## ordered Na<sub>2</sub>Si<sub>0.5</sub>Ge<sub>0.5</sub>O<sub>3</sub> (Cm)
MACE-MPA-0 (machine-learned potential) results
enthalpy of formation: -2.21 eV per atom

## tin fluoride (SnF<sub>4</sub>) (I4/mmm), Al incorporated on the Sn sublattice, 1 in 5
r2SCAN+D3(BJ) results
calculated widest DOS gap near the Fermi level E<sub>F</sub>: 4.398 eV
calculated energy separation between the highest filled and lowest empty states: 0.000 eV

## ordered Hf<sub>0.25</sub>Zr<sub>0.75</sub>O<sub>2</sub> (Pmm2), vanadium incorporated on the Zr sublattice (site 1 of 2), 1 in 6
GGA-PBEsol results
total magnetic moment per cell: 0.999 μ_B
maximum local spin moment: 0.931 μ_B

## Al<sub>6</sub>P<sub>3</sub>SbAs<sub>2</sub> (Pm)
GGA-PBE results
harmonic average of the effective mass of holes over crystal directions: 0.302 m₀
mixing enthalpy with respect to Pm Al<sub>2</sub>PAs and Pm Al<sub>2</sub>PSb: 12.45 meV per atom

## NbW3S2Se6 (P3m1), P substituting for Se (site 1 of 6), 1 in 18
r2SCAN+D3(BJ) results
ΔE<sub>sub</sub>: 1.36 eV

## AgBiAsCl (R3m), sheet, 4 layers
PBE+D3(BJ) results
mean nearest-neighbour distance: 2.723 Å
thickness d from the bottommost to the topmost atom: 26.16 Å
avg. interlayer spacing: 7.191 Å

## sodium rhenium oxide (Na<sub>5</sub>ReO<sub>6</sub>) (C2/m)
SevenNet-0 (machine-learned potential) results
average volume per atom: 12.5 A^3/atom
lab value: volume = 10.83 Å³/atom (diffraction)

## Mg-Pt-Al compound MgPt<sub>2</sub>Al (P2<sub>1</sub>), (001) facet, 14.9 Å film
rev-vdW-DF2 results
remark: doubtful
DOS within ~0.2 eV of E<sub>F</sub>: 0.338 states/eV per atom